Simulation summary

ordered Ge1.5Si1.5N4 (R3)
functional: GGA-PBEsol
lattice constant a: 9.373 Å
lattice constant c: 5.755 Å
density: 4.712 g/cm³
mean distance to the nearest neighbour: 1.765 Å
shortest distance from Ge to its first shell of neighbours: 1.811 Å
longest distance from Ge to its first shell of neighbours: 1.857 Å

TmMn6Sn6 (P6/mmm)
functional: GGA-PBE
lattice constant a: 5.439 Å
lattice constant c: 8.967 Å
experimental value: a = 5.518, c = 9.005 Å

NbTi2Al6 (C222)
functional: r²SCAN
lattice constant a: 4.981 Å
lattice constant b: 8.630 Å
lattice constant c: 6.977 Å
density: 3.881 g/cm³
mean distance to the nearest neighbour: 2.710 Å

MoPt2 (Immm), (001) plane strained biaxially by +2.4%
functional: GGA-PBE
lattice constant a: 2.846 Å
lattice constant b: 4.068 Å
lattice constant c: 8.236 Å
density: 16.93 g/cm³
mean distance to the nearest neighbour: 2.727 Å
shortest distance from Pt to its first shell of neighbours: 2.708 Å
experimental value: MoPt2 (Immm): a = 2.748, b = 3.915, c = 8.238 Å (diffraction, on the paper's own axes)

ordered AlTe0.25Se0.5S0.25, 2D form
functional: GGA-PBEsol
lattice constant a: 3.766 Å
lattice constant b: 6.497 Å
mean distance to the nearest neighbour: 2.430 Å
height between the outermost atoms: 5.133 Å
shortest distance from Te to its first shell of neighbours: 2.618 Å
longest distance from Te to its first shell of neighbours: 2.632 Å

PdSb2 (C2/c), -3.6% biaxial strain in the (001) plane
functional: GGA-PBEsol
lattice constant a: 6.998 Å
lattice constant b: 6.526 Å
lattice constant c: 6.926 Å
density: 8.162 g/cm³
mean distance to the nearest neighbour: 2.566 Å
shortest distance from Pd to its first shell of neighbours: 2.566 Å
experimental value: unstrained PdSb2 (pyrite, Pa-3): density 8.625 g/cm³ (298 K)

ZrIr4In (F-43m)
functional: DFT-LDA
lattice constant a: 7.293 Å
density: 16.69 g/cm³
mean distance to the nearest neighbour: 2.720 Å

ordered AlP0.5Sb0.5 (P3m1), uniaxial [11-20] strain of -2%
functional: GGA-PBEsol
lattice constant a: 4.095 Å
lattice constant c: 6.794 Å
density: 3.527 g/cm³
mean distance to the nearest neighbour: 2.443 Å
shortest distance from Sb to its first shell of neighbours: 2.581 Å
longest distance from Sb to its first shell of neighbours: 2.661 Å

NaH2As3O9 (P-1), -1% biaxial strain in the (001) plane
functional: GGA-PBEsol
lattice constant a: 7.175 Å
lattice constant b: 7.485 Å
lattice constant c: 7.971 Å
density: 3.763 g/cm³
mean distance to the nearest neighbour: 1.558 Å
shortest distance from O to its first shell of neighbours: 1.015 Å
experimental value: NaH2As3O9 (P-1): a = 7.167, b = 7.575, c = 7.85 Å (diffraction structure determination, on the paper's own axes)

Ba2ScTaO6 (P4/mmm)
functional: GGA-PBEsol
lattice constant a: 4.085 Å
lattice constant c: 8.278 Å
density: 7.172 g/cm³
mean distance to the nearest neighbour: 2.163 Å

ordered In0.25Ga0.75P0.25As0.75 (Pmm2)
functional: GGA-PBE
lattice constant a: 4.104 Å
lattice constant b: 8.197 Å
lattice constant c: 5.805 Å
density: 4.930 g/cm³
mean distance to the nearest neighbour: 2.464 Å
shortest distance from In to its first shell of neighbours: 2.564 Å

low cristobalite (SiO2)
functional: GGA-PBE
remark: doubtful
lattice constant a: 5.076 Å
experimental value: a = 4.97, c = 6.92 Å (α cristobalite)